Simulation summary

* AuPAs (space group #156): rMS-RPBEl (remark: doubtful) ⟨vF⟩ 10.00 10⁵ m/s
* KGaSiSeS3 (space group #1): HLE17 effective mass of electrons 1.14 m_0
* KTlS5 (space group #8), lattice parameters set to RbTlS5 values: DFT-HSE06 computed minimum vertical band gap 2.709 eV
* SO2 (space group #46): DFT-PBEsol V/N 24 Å3/atom [lab value: SO2 (Aea2): volume 18.45 Å³/atom (143 K, diffraction)]
* BaCaSb (space group #139): PET-OMat-S (machine-learned potential) V/N 38 Å3/atom
* V4WRu (space group Cmmm), -3% biaxial strain in the (001) plane: DFT-HSE06 computed VBM–CBM gap 0.0 eV
* cubic perovskite SrRuO3: MACE-MPA-0 (machine-learned potential) Γ-point frequency of the computational cell's topmost phonon branch 670.6 cm⁻¹
* ReSSe (space group #216): DFT-HSE06 computed VBM–CBM gap 1.0 eV [lab value: ReSSe (alloy, P-1): optical gap 1.39 eV (exciton peak in optical absorption)]
* double perovskite Sr2AlTaO6 (space group #225), P = 4 GPa: HSE06+BSE binding energy of the first direct exciton 0.711 eV, refractive index n at 589 nm with electron-hole interaction 2.121
* BaSr3Mg2As4 (space group #8), uniaxial strain ∥ [001]: +1.5%: DFT-PBEsol (remark: doubtful) εs 16
* Mn3NiN (space group #115): DFT-HSE06 magnetic moment per atom 0.0 μ_B/atom
* GaInB3As5 (space group #8): DFT-HSE06 V/N 18 Å3/atom
* Cs2PdClBr3 (space group Amm2): vdW-DF3-opt1 computed minimum vertical band gap 1.314 eV
* L11 PtPd (space group R-3m): EAM (force field) V/N 15 Å3/atom
* Rb2CrF5 (space group #123), (001) in-plane biaxial strain of +4.5%: HSE03 V/N 21 Å3/atom [lab value: unstrained Rb2CrF5 (Pnma): volume 16.11 Å³/atom (diffraction)]
* KLiS (space group #187): PET-MAD-S 1.6+D3(BJ) (machine-learned potential) ΔEf -1.4 eV atom⁻¹